| Compound | Symmetry | System | Functional | Remark | Result | measured |
|---|---|---|---|---|---|---|
| Zn2SnSiO6 | R-3 | - | DFT (PBEsol) | - | mean electron effective mass 0.25 electron masses | - |
| rhombohedral InSe | - | two-dimensional structure, 1-layer slab | r²SCAN+D3(BJ) | - | electron affinity 4.25 eV | InSe (layered, R3m): electron affinity = 4.45 eV (few layers) |
| MgCoO2 | Pmn21 | (1 0 0) surface, 9.8 Å thick film | PBE0 | not the ground state | calculated band gap 3.72 eV | - |
| NbP | P-6m2 | Nb_i× defect, phosphorus-rich, 36 atoms/cell | WC | doubtful: it includes the strain energy of another functional's geometry | formation energy 7.54 eV | - |
| ScGaAl2O6 | R3 | - | DFT (PBE) | - | hole mass (harmonic mean over directions) 1.201 m_e | - |
| Al2CTe | R3m | - | DFT (PBEsol) | - | lattice constant a 3.626 Å; lattice constant c 19.98 Å | - |
| Sb4S5Se | Cm | two-dimensional structure, number of layers: 2 | HSE06@PBE | - | calculated smallest direct gap 0.704 eV | - |
| MoO3-II | P21/m | N_O defect (2-fold site), x_N = 16.7% | DFT (r2SCAN) | - | net spin moment of the cell 1 μB; largest spin moment on one atom 0.669 μB | - |
| TiNbB2 | Amm2 | (0 1 0) surface, 6.5 Å thick film | DFT (PBEsol) | - | surface energy 3.84 J/m² | - |
| TiNbGe4 | F222 | (1 1 0) surface, 6.6 Å thick film | DFT (PBE) | - | mean distance to the nearest neighbour 2.560 Å; distance between the film's outermost nuclei 6.263 Å; shortest distance between two atoms 2.513 Å | - |
| L10 NiCu | - | (1 1 0) surface, 10.6 Å thick film | BLYP | - | calculated band gap 0.00 eV | - |
| perovskite BaZrS3 | - | - | DFT (PBE) | - | calculated band gap 1.04 eV | band gap = 1.73 eV (perovskite, direct, UV-Vis and photoluminescence) |
| NaLiNb2O6 | R3 | - | DFT (PBE) | - | calculated widest gap near the Fermi level 4.035 eV; calculated gap between filled and empty levels 4.035 eV | - |
| HfZrN2 | P3m1 | - | DFT (PBE) | - | density of states within about 0.4 eV of the Fermi level 0.326 states/eV per atom | - |
| Ni3Al2 | P4/mmm | Co substituting for Ni (next to 4 Al and 10 Ni), 1 in 24 | DFT (PBEsol) | - | lattice constant a 2.870 Å; lattice constant c 13.89 Å; mean distance from the doped site to its 14 nearest neighbours 2.591 Å; change in volume per atom 0.000 % | - |
| L10 FePt | P4/mmm | (1 1 0) surface, 9.5 Å thick film | DFT (PBE) | doubtful | spin polarisation near the Fermi level -50.53 % | - |